Calculated properties

When diamond (C) (-2.4% uniaxial deformation along [111]) is calculated with r2SCAN, the mean atomic volume is 5.5 Å³ per atom. Experimentally, unstrained C (Fd-3m) has a volume of 5.67 Å³/atom (323 K, diffraction).

We ran PBEsol on hexagonal PbTe (P6₃/mmc, no. 194) (+1.6% uniaxial deformation along [11-20]) and found that its mean atomic volume is 34.1 Å³ per atom. Experimentally, unstrained PbTe (Fm-3m) has a volume of 33.73 Å³/atom (diffraction).

We ran LDA on tetragonal Ca₃Sc₂O₆ (I4/mmm, no. 139) and found that its mean atomic volume is 13.1 Å³ per atom.

We ran WC on D022 TaPd₃ (I4/mmm, no. 139) ((001) biaxial strain, ε = +1.5%) and found that its mean atomic volume is 15.3 Å³ per atom. As measured, unstrained TaPd3 (I4/mmm) has a volume of 15.01 Å³/atom (diffraction).

When AgCuZnSiSe4 (I-4) (-1% biaxial strain in the (100) plane) is calculated with r2SCAN, the mean atomic volume is 22.4 Å³ per atom.

We ran r2SCAN on hexagonal CsScS₂ (P6₃/mmc, no. 194) and found that its mean atomic volume is 25.9 Å³ per atom.

We ran MACE-MPA-0 (machine-learned potential) on tetragonal NaAg₄Br₅ (I4/mmm, no. 139) ((001) biaxial strain, ε = +0.8%) and found that its mean atomic volume is 25.7 Å³ per atom.

We ran PBEsol on tetragonal Ca₂TiO₄ (I4/mmm, no. 139) and found that its mean atomic volume is 12.3 Å³ per atom.

When cubic Cu₇Ge (Fm-3m, no. 225) is calculated with WC, the mean atomic volume is 11.9 Å³ per atom.

We ran HISS+SOC on hexagonal Cu₂SnSb (P-6m2, no. 187) and found that its mean atomic volume is 19.1 Å³ per atom.

We ran WC on hexagonal Hf₄GaAlN₂ (P-6m2, no. 187) and found that its mean atomic volume is 15.4 Å³ per atom.

We ran LDA on monoclinic BaCaMg₄Sb₂Bi₂ (Cm, no. 8) and found that its mean atomic volume is 30.0 Å³ per atom.

We ran MACE-MPA-0 (machine-learned potential) on rhombohedral Ga₃Al₂P₄N (R3m, no. 160) and found that its mean atomic volume is 19.0 Å³ per atom.

We ran MACE-MPA-0 (machine-learned potential) on cubic Mg₂AuAg (Fm-3m, no. 225) and found that its mean atomic volume is 18.1 Å³ per atom.

When cubic Sc₃AlN₄ (Pm-3m, no. 221) is calculated with SOGGA11, the mean atomic volume is 10.8 Å³ per atom.

We ran r2SCAN+D3(BJ) on rhombohedral CO₂ (R-3c, no. 167) (remark: doubtful) and found that its mean atomic volume is 13.9 Å³ per atom. When CO2 (Pa-3) is measured, the volume is 14.82 Å³/atom (150 K, diffraction).

We ran GFN1-xTB (tight binding) on orthorhombic GaAl₂P₃ (Imm2, no. 44) ((001) biaxial strain, ε = +3%) and found that its mean atomic volume is 22.4 Å³ per atom.

We ran HISS on orthorhombic WHfSi₂ (Imm2, no. 44) and found that its mean atomic volume is 15.9 Å³ per atom.

We ran PBEsol on monoclinic CoPt₃ (C2/m, no. 12) ((001) biaxial strain, ε = +2.4%) and found that its mean atomic volume is 14.4 Å³ per atom. When unstrained CoPt3 (Pm-3m) is measured, the volume is 14.06 Å³/atom (diffraction).

When tetragonal Ta₃TiRh₂ (P4mm, no. 99) is calculated with PBEsol, the mean atomic volume is 16.0 Å³ per atom.

We ran HSE06 on trigonal BaSrCa₂O₂Se₂ (P3m1, no. 156) and found that its mean atomic volume is 26.3 Å³ per atom.

When trigonal Rb₂AgRhH₆ (P-3m1, no. 164) is calculated with LAK, the mean atomic volume is 16.8 Å³ per atom.

When monoclinic Mg₄STe₃ (Cm, no. 8) ((001) biaxial strain, ε = -1%) is calculated with LDA, the mean atomic volume is 29.7 Å³ per atom.

When Ba2Mg2P2O (I4/mmm) is calculated with mBEEF, the mean atomic volume is 22.4 Å³ per atom.